Calculated properties

In3GaP4 (space group R3m, No. 160), -2.4% biaxial strain in the (0001) plane | GFN1-xTB (tight binding) | E(ε) − E(0): 11.86 meV atom⁻¹ | average in-plane stress (tensile positive): -3.190 GPa
GeIn2Te4 (space group R3m) | rev-vdW-DF2 | ΔH_f: -0.21 eV atom⁻¹
C11b tungsten silicide, -2% uniaxial strain along [100] | DFT (PBEsol) | volume: 13.2 Å³/atom; vs experiment: unstrained WSi2 (I4/mmm): volume = 13.48 Å³/atom (diffraction)
LaTaO4 (lanthanum orthotantalate) (space group Cmc21, No. 36), +1.5% biaxial strain in the (001) plane | DFT (PBE) | volume: 14.3 Å³/atom; vs experiment: unstrained LaTaO4 (Cmc21): volume = 13.72 Å³/atom (diffraction)
W2Mo (space group Cmme, No. 67), +1.2% biaxial strain in the (001) plane | PET-MAD-S 1.6 (machine-learned potential) | volume: 16.1 Å³/atom
WTi3O8 (space group C2/m), +2% biaxial strain in the (001) plane, other dimensions held | DFT (PBEsol) (remark: doubtful: the run may have ended in a false, metastable or unconverged electronic or spin state) | net spin moment: 0.07 μB per atom
Rb2TaCl6 (space group Fm-3m, No. 225) | DFT (r2SCAN) | volume: 28.3 Å³/atom
TaV4WC6 (space group P-6), +1.6% biaxial strain in the (0001) plane, other dimensions held | DFT (PBEsol) | DOS near E_F (about ±0.4 eV): 0.866 states/eV per atom | E(ε) − E(0): 10.25 meV atom⁻¹ | average in-plane stress (tensile positive): 10.49 GPa
AuCu3-type YIn3 (space group Pm-3m, No. 221) | WC (remark: doubtful) | ⟨v_F⟩: 6.476 10⁵ m/s
ZnCu2 (space group I4/mmm, No. 139), -1% biaxial strain in the (001) plane | DFT (PBE) | out-of-plane strain normal to (001): 1.788 %
PbSnZr2O6 (space group P4/mmm, No. 123) | DFT (PBEsol) | frequency of the lowest Γ-point optical mode (negative values denote imaginary frequencies): -167.5 1/cm
Pb2HfTiO6 (space group R3m) | PBEsol+U | calculated E_g (direct): 2.657 eV
TiO2 (titania) (space group P42/nmc, No. 137), at 10 GPa | DFT (PBE) | enthalpy relative to the P21/c phase: 85.39 meV atom⁻¹
VSSe, sheet, +1% biaxial strain in its plane | DFT (PBE) | net spin moment: 0.33 μB per atom
Rb4GeS4 (space group P-43m, No. 215), -4.5% biaxial strain in the (001) plane, other dimensions held | HSE06@PBE | calculated E_g (direct): 3.718 eV
ThVB4 (space group Cmmm, No. 65) | DFT (r2SCAN) | ΔH_f: -0.70 eV atom⁻¹
Ti2IrPdSi4 (space group Pm, No. 6) | DFT (r2SCAN) | unit-cell edge length a: 4.777 Å | unit-cell edge length b: 3.897 Å | unit-cell parameter c: 6.345 Å | volumetric mass density: 7.241 g/cm3 | average distance from each atom to its closest neighbor: 2.463 Å | lattice angle β of the conventional cell: 100.3 °
CsNaMgSe2 (space group P-4m2, No. 115) | DFT (PBEsol) (remark: without LO-TO splitting) | top zone-centre optical mode: 257 1/cm
GeSSe (space group P3m1, No. 156) | r2SCAN+D3(BJ) | DOS near E_F (about ±0.2 eV): 0.150 states/eV per atom
ScAlO3 (scandium orthoaluminate) (space group C2/m, No. 12), +4.5% biaxial strain in the (001) plane | PET-OMat-S (machine-learned potential) | E(ε) − E(0): 43.49 meV atom⁻¹ | average in-plane stress (tensile positive): 12.52 GPa
half-Heusler ZrPdSn | DFT (PBEsol) | volume: 20.9 Å³/atom; vs experiment: volume = 21.05 Å³/atom (diffraction)
tetragonal silver(I) iodide (space group P4/nmm, No. 129), -1.5% biaxial strain in the (001) plane | PBE+D3 | frequency of the lowest Γ-point optical mode (negative values denote imaginary frequencies): 22.61 1/cm
LiAsF6 (lithium hexafluoroarsenate(V)) (space group R-3, No. 148), +1.6% biaxial strain in the (0001) plane | PBE0@PBE | calculated E_g (direct): 9.013 eV
PtSSe, sheet, +1% biaxial strain in its plane | GFN1-xTB (tight binding) | E(ε) − E(0): 1.736 meV atom⁻¹ | average in-plane stress σ_2D (+ tensile, − compressive): 0.709 N/m
GeSi3O8 (space group C2, No. 5), +1.6% uniaxial strain along [010] | DFT (PBEsol) | calculated E_gap: 4.59 eV
EuAl2Ge (space group Pnma, No. 62) | PBE+U | ΔH_f: -0.41 eV atom⁻¹
NbWMoSi6 (space group Imm2, No. 44) | MS2 (remark: doubtful: it includes the strain energy of another functional's geometry) | ΔH_f: -0.30 eV atom⁻¹
FeCoPtNi (space group Pmmm, No. 47), +1.6% uniaxial strain along [001] | DFT (PBEsol) | distance from Co to its farthest first-shell neighbor: 2.591 Å
Ti4CN (space group P2/c, No. 13) | DFT (PBE) | volume: 13.1 Å³/atom
RhIrO4 (space group Cmmm), at 8 GPa | DFT (r2SCAN) | volume: 10.2 Å³/atom
BaNiO3-type barium zirconium selenide, at 2 GPa | DFT (PBE) (remark: without LO-TO splitting) | top zone-centre optical mode: 292 1/cm
YGa3N4 (space group Pc, No. 7), on the lattice of InGa3N4 | DFT (PBE) | m_e*: 0.22 m0